Simulation summary

Calculations on calcium closo-dodecaborate (#15) with DFT (r2SCAN) yield a max. phonon frequency of 2650 cm-1, a frequency of the highest longitudinal optical (LO) mode at the Γ point of 2650 cm-1, an arithmetic mean of the phonon frequencies of 1018 cm-1, a Debye characteristic temperature from the first moment of the phonon spectrum of 1953 K, a max. phononic bandgap width of 1383 cm-1 and a zero-point energy of 189.4 meV per atom.
Calculations on double perovskite Sr2CaTeO6 with DFT (r2SCAN) yield a max. phonon frequency of 735 cm-1, a frequency of the highest longitudinal optical (LO) mode at the Γ point of 735 cm-1, an arithmetic mean of the phonon frequencies of 328 cm-1, a Debye characteristic temperature from the first moment of the phonon spectrum of 628 K, a max. phononic bandgap width of 106 cm-1 and a zero-point energy of 60.9 meV per atom.
With DFT (r2SCAN), we obtain for BaRh2Ge4S6 (Pbca) a max. phonon frequency of 414 cm-1, an arithmetic mean of the phonon frequencies of 216 cm-1, a Debye characteristic temperature from the first moment of the phonon spectrum of 413 K, a max. phononic bandgap width of 24 cm-1, a zero-point energy of 40.1 meV per atom and a constant-volume specific heat capacity at 298 K of 0.354 J g⁻¹ K⁻¹.
With DFT (r2SCAN), we obtain for Sr2TiO3F2 (#129) a max. phonon frequency of 893 cm-1, an arithmetic mean of the phonon frequencies of 295 cm-1, a Debye characteristic temperature from the first moment of the phonon spectrum of 565 K, a max. phononic bandgap width of 74 cm-1, a zero-point energy of 54.8 meV per atom and a constant-volume specific heat capacity at 298 K of 0.533 J g⁻¹ K⁻¹.
Calculations on ε-tantalum(III) nitride (#189) with DFT (r2SCAN) yield a max. phonon frequency of 712 cm-1, an arithmetic mean of the phonon frequencies of 400 cm-1, a Debye characteristic temperature from the first moment of the phonon spectrum of 767 K, a max. phononic bandgap width of 305 cm-1, a zero-point energy of 74.4 meV per atom and a constant-volume specific heat capacity at 298 K of 0.183 J g⁻¹ K⁻¹.
With DFT (r2SCAN), we obtain for Ag2BeGeS4 (#82) a max. phonon frequency of 542 cm-1, a frequency of the highest longitudinal optical (LO) mode at the Γ point of 542 cm-1, an arithmetic mean of the phonon frequencies of 232 cm-1, a Debye characteristic temperature from the first moment of the phonon spectrum of 446 K, a max. phononic bandgap width of 67 cm-1 and a zero-point energy of 43.2 meV per atom.
With r2SCAN+U, we obtain for Sr9Ni7O21 (strontium nickel oxide) (#167) a max. phonon frequency of 696 cm-1, an arithmetic mean of the phonon frequencies of 329 cm-1, a Debye characteristic temperature from the first moment of the phonon spectrum of 631 K, a max. phononic bandgap width of 15 cm-1, a zero-point energy of 61.1 meV per atom and a constant-volume specific heat capacity at 298 K of 0.475 J g⁻¹ K⁻¹.
With DFT (r2SCAN), we obtain for Nb5N6 (niobium nitride) (#193) a max. phonon frequency of 666 cm-1, an arithmetic mean of the phonon frequencies of 391 cm-1, a Debye characteristic temperature from the first moment of the phonon spectrum of 751 K, a max. phononic bandgap width of 112 cm-1, a zero-point energy of 72.8 meV per atom and a constant-volume specific heat capacity at 298 K of 0.366 J g⁻¹ K⁻¹.
With DFT (r2SCAN), we obtain for LuBi2O4Cl (#123) a max. phonon frequency of 604 cm-1, a frequency of the highest longitudinal optical (LO) mode at the Γ point of 560 cm-1, an arithmetic mean of the phonon frequencies of 260 cm-1, a Debye characteristic temperature from the first moment of the phonon spectrum of 499 K, a max. phononic bandgap width of 0 cm-1 and a zero-point energy of 48.4 meV per atom.
Calculations on Cr2TiO5 (chromium titanium oxide) (#63) with r2SCAN+U yield a max. phonon frequency of 832 cm-1, a frequency of the highest longitudinal optical (LO) mode at the Γ point of 832 cm-1, an arithmetic mean of the phonon frequencies of 416 cm-1, a Debye characteristic temperature from the first moment of the phonon spectrum of 798 K, a max. phononic bandgap width of 0 cm-1 and a zero-point energy of 77.3 meV per atom.
Calculations on MgVO2 (magnesium vanadium oxide) (#166) with r2SCAN+U yield a max. phonon frequency of 674 cm-1, an arithmetic mean of the phonon frequencies of 375 cm-1, a Debye characteristic temperature from the first moment of the phonon spectrum of 720 K, a max. phononic bandgap width of 0 cm-1, a zero-point energy of 69.8 meV per atom and a constant-volume specific heat capacity at 298 K of 0.705 J g⁻¹ K⁻¹.
Calculations on KAgCO3 (Ibca) with DFT (r2SCAN) yield a max. phonon frequency of 1559 cm-1, a frequency of the highest longitudinal optical (LO) mode at the Γ point of 1559 cm-1, an arithmetic mean of the phonon frequencies of 452 cm-1, a Debye characteristic temperature from the first moment of the phonon spectrum of 867 K, a max. phononic bandgap width of 299 cm-1 and a zero-point energy of 84.0 meV per atom.
Calculations on Rb2NaPaTe4 (P2/m) with r2SCAN+rVV10 yield a max. phonon frequency of 189 cm-1, a frequency of the highest longitudinal optical (LO) mode at the Γ point of 189 cm-1, an arithmetic mean of the phonon frequencies of 91 cm-1, a Debye characteristic temperature from the first moment of the phonon spectrum of 175 K, a max. phononic bandgap width of 0 cm-1 and a zero-point energy of 17.0 meV per atom.
With r2SCAN+U, we obtain for lithium manganese borate (#174) a max. phonon frequency of 1369 cm-1, a frequency of the highest longitudinal optical (LO) mode at the Γ point of 1367 cm-1, an arithmetic mean of the phonon frequencies of 495 cm-1, a Debye characteristic temperature from the first moment of the phonon spectrum of 949 K, a max. phononic bandgap width of 267 cm-1 and a zero-point energy of 92.0 meV per atom.
With DFT (r2SCAN), we obtain for antifluorite dilithium telluride a max. phonon frequency of 400 cm-1, a frequency of the highest longitudinal optical (LO) mode at the Γ point of 335 cm-1, an arithmetic mean of the phonon frequencies of 214 cm-1, a Debye characteristic temperature from the first moment of the phonon spectrum of 411 K, a max. phononic bandgap width of 117 cm-1 and a zero-point energy of 39.8 meV per atom.
With DFT (r2SCAN), we obtain for PtSn4 (Ccce) a max. phonon frequency of 154 cm-1, an arithmetic mean of the phonon frequencies of 102 cm-1, a Debye characteristic temperature from the first moment of the phonon spectrum of 196 K, a max. phononic bandgap width of 0 cm-1, a zero-point energy of 19.0 meV per atom and a constant-volume specific heat capacity at 298 K of 0.182 J g⁻¹ K⁻¹. When it is measured, the Debye temperature is 210 K (orthorhombic PtSn4-type, single crystal, calorimetric, specific heat).
Calculations on BaCaFeN2 (barium calcium iron nitride) (#12) with DFT (r2SCAN) yield a max. phonon frequency of 663 cm-1, a frequency of the highest longitudinal optical (LO) mode at the Γ point of 663 cm-1, an arithmetic mean of the phonon frequencies of 270 cm-1, a Debye characteristic temperature from the first moment of the phonon spectrum of 519 K, a max. phononic bandgap width of 87 cm-1 and a zero-point energy of 50.3 meV per atom.
With r2SCAN+rVV10, we obtain for Cs2ThBr5Cl (#107) a max. phonon frequency of 289 cm-1, a frequency of the highest longitudinal optical (LO) mode at the Γ point of 289 cm-1, an arithmetic mean of the phonon frequencies of 87 cm-1, a Debye characteristic temperature from the first moment of the phonon spectrum of 166 K, a max. phononic bandgap width of 64 cm-1 and a zero-point energy of 16.1 meV per atom.
With r2SCAN+rVV10, we obtain for Ca3GeSe4 (Pmm2) a max. phonon frequency of 257 cm-1, a frequency of the highest longitudinal optical (LO) mode at the Γ point of 256 cm-1, an arithmetic mean of the phonon frequencies of 143 cm-1, a Debye characteristic temperature from the first moment of the phonon spectrum of 275 K, a max. phononic bandgap width of 0 cm-1 and a zero-point energy of 26.6 meV per atom.
With r2SCAN+rVV10, we obtain for SrCd2As2 (strontium cadmium arsenide) (#164) a max. phonon frequency of 204 cm-1, a frequency of the highest longitudinal optical (LO) mode at the Γ point of 204 cm-1, an arithmetic mean of the phonon frequencies of 120 cm-1, a Debye characteristic temperature from the first moment of the phonon spectrum of 230 K, a max. phononic bandgap width of 0 cm-1 and a zero-point energy of 22.3 meV per atom.
Calculations on Ti2Ru3Sb2 (R3m) with DFT (r2SCAN) yield a max. phonon frequency of 311 cm-1, a frequency of the highest longitudinal optical (LO) mode at the Γ point of 308 cm-1, an arithmetic mean of the phonon frequencies of 192 cm-1, a Debye characteristic temperature from the first moment of the phonon spectrum of 369 K, a max. phononic bandgap width of 0 cm-1 and a zero-point energy of 35.8 meV per atom.
With r2SCAN+rVV10, we obtain for Ba5SnTe6 (C2/m) a max. phonon frequency of 143 cm-1, a frequency of the highest longitudinal optical (LO) mode at the Γ point of 143 cm-1, an arithmetic mean of the phonon frequencies of 79 cm-1, a Debye characteristic temperature from the first moment of the phonon spectrum of 152 K, a max. phononic bandgap width of 0 cm-1 and a zero-point energy of 14.7 meV per atom.
Calculations on Tutton salt Cs2Mn(SO4)2·6H2O with r2SCAN+U yield a max. phonon frequency of 3517 cm-1, a frequency of the highest longitudinal optical (LO) mode at the Γ point of 3517 cm-1, an arithmetic mean of the phonon frequencies of 910 cm-1, a Debye characteristic temperature from the first moment of the phonon spectrum of 1746 K, a max. phononic bandgap width of 1655 cm-1 and a zero-point energy of 169.2 meV per atom.
With DFT (r2SCAN), we obtain for CsNaHfO3 (cesium sodium hafnium oxide) (#63) a max. phonon frequency of 744 cm-1, a frequency of the highest longitudinal optical (LO) mode at the Γ point of 744 cm-1, an arithmetic mean of the phonon frequencies of 270 cm-1, a Debye characteristic temperature from the first moment of the phonon spectrum of 517 K, a max. phononic bandgap width of 52 cm-1 and a zero-point energy of 50.1 meV per atom.
Calculations on Ba2NiUO6 (barium nickel uranium oxide) (#225) with r2SCAN+U yield a max. phonon frequency of 740 cm-1, an arithmetic mean of the phonon frequencies of 268 cm-1, a Debye characteristic temperature from the first moment of the phonon spectrum of 515 K, a max. phononic bandgap width of 57 cm-1, a zero-point energy of 49.9 meV per atom and a constant-volume specific heat capacity at 298 K of 0.316 J g⁻¹ K⁻¹.
With DFT (r2SCAN), we obtain for antiperovskite Ce3AlC a max. phonon frequency of 352 cm-1, an arithmetic mean of the phonon frequencies of 149 cm-1, a Debye characteristic temperature from the first moment of the phonon spectrum of 286 K, a max. phononic bandgap width of 90 cm-1, a zero-point energy of 27.7 meV per atom and a constant-volume specific heat capacity at 298 K of 0.257 J g⁻¹ K⁻¹.
Calculations on Si7C (#215) with DFT (r2SCAN) (remark: may be too low, without LO-TO splitting) yield a max. phonon frequency of 619 cm-1.
With r2SCAN+U, we obtain for Ag2MnF6 (C2/m) (remark: has imaginary modes) a max. phonon frequency of 647 cm-1 and a frequency of the highest longitudinal optical (LO) mode at the Γ point of 633 cm-1.
Calculations on ordered In0.25Al0.75As (#215) with DFT (r2SCAN) yield a max. phonon frequency of 382 cm-1, a frequency of the highest longitudinal optical (LO) mode at the Γ point of 382 cm-1, an arithmetic mean of the phonon frequencies of 215 cm-1, a Debye characteristic temperature from the first moment of the phonon spectrum of 412 K, a max. phononic bandgap width of 71 cm-1 and a zero-point energy of 39.9 meV per atom.
With DFT (r2SCAN), we obtain for AgCuPdF6 (silver copper palladium fluoride) (#102) (remark: may be too low, without LO-TO splitting) a max. phonon frequency of 454 cm-1.
With DFT (r2SCAN), we obtain for Lu2GeO5 (#15) a max. phonon frequency of 866 cm-1, a frequency of the highest longitudinal optical (LO) mode at the Γ point of 862 cm-1, an arithmetic mean of the phonon frequencies of 353 cm-1, a Debye characteristic temperature from the first moment of the phonon spectrum of 677 K, a max. phononic bandgap width of 85 cm-1 and a zero-point energy of 65.6 meV per atom.
With r2SCAN+U, we obtain for CuCoCrO4 (copper cobalt chromium oxide) (#91) (remark: may be too low, without LO-TO splitting) a max. phonon frequency of 667 cm-1.